Calculated properties

Crystal	Symmetry	Case	Theory	Remark	ω_max(Γ) [cm-1]	experiment
BaNi2GeIn	I4mm, No. 107	-	PET-OMat-S (machine-learned potential)	without LO-TO splitting	247	-
Al3InN4	Pm-3m, No. 221	-3% strain along [110], no Poisson relaxation	PET-OMat-S (machine-learned potential)	without LO-TO splitting	787	-
Cd2STe	P-4m2, No. 115	-	PBE+D3	without LO-TO splitting	234	-
MgZnO2	P4/mmm, No. 123	-	PBE	without LO-TO splitting	482	-
Ca2TiSnO6	P4/mmm, No. 123	-	SevenNet-l3i5 (machine-learned potential)	without LO-TO splitting	788	-
GeSnS3Se	P3m1, No. 156	-	PET-OMat-S+D3(BJ) (machine-learned potential)	without LO-TO splitting	370	-
WMoSe4	P-6m2	+2.25% biaxial strain in the (0001) plane	optB88-vdW	without LO-TO splitting	329	-
CSiO4	I-4, No. 82	-	PBE	without LO-TO splitting	1072	-
Bi2Sb2Se3Te3	Cm	at 1.5 GPa	PET-MAD-S 1.6+D3(BJ) (machine-learned potential)	without LO-TO splitting	194	-
Ga3AlN4	P3m1, No. 156	+3% (0001) biaxial strain	PBEsol	without LO-TO splitting	732	-
ScZn4	I4/mmm, No. 139	-	LDA	without LO-TO splitting	323	-
In2TeS	Ima2, No. 46	-	PET-OMat-S (machine-learned potential)	without LO-TO splitting	284	-
Ge3Si5	Amm2	-	Tersoff (force field)	without LO-TO splitting	507	-
Ti4Al3Ru	Im-3m, No. 229	-	PET-OMat-S (machine-learned potential)	without LO-TO splitting	365	-
anatase hafnium dioxide	-	+1% (001) biaxial strain	MACE-MPA-0+D3(BJ) (machine-learned potential)	without LO-TO splitting	557	unstrained HfO2 (monoclinic, P21/c): highest zone-centre phonon = 774 cm⁻¹ (highest Raman-active mode, Raman spectroscopy)
WMo3N4	P-3m1, No. 164	-	PET-MAD-S 1.6 (machine-learned potential)	without LO-TO splitting	582	-
NaSbS2	R-3m	-	PBEsol	without LO-TO splitting	254	-
KCdSb	P4/nmm	-	PET-OMat-S (machine-learned potential)	without LO-TO splitting	134	-
CaFCl	F-43m, No. 216	-	LDA	without LO-TO splitting	280	-
Mg2CdZnSe4	Pm, No. 6	+2% strain along [100], no Poisson relaxation	PET-MAD-S 1.6 (machine-learned potential)	without LO-TO splitting	290	-
MgZn4O8	F-43m, No. 216	-	MACE-MPA-0 (machine-learned potential)	without LO-TO splitting	513	-
perovskite cesium cadmium fluoride	-	+2% (001) biaxial strain	r2SCAN	without LO-TO splitting	415	-
rocksalt potassium fluoride	-	+1.6% (001) biaxial strain	PBEsol+D3(BJ)	without LO-TO splitting	219	unstrained KF (Fm-3m): highest zone-centre phonon = 185.8 cm⁻¹
fluorite-type nickel disilicide	-	-2.25% uniaxial strain parallel to [110]	MACE-MPA-0 (machine-learned potential)	without LO-TO splitting	286	-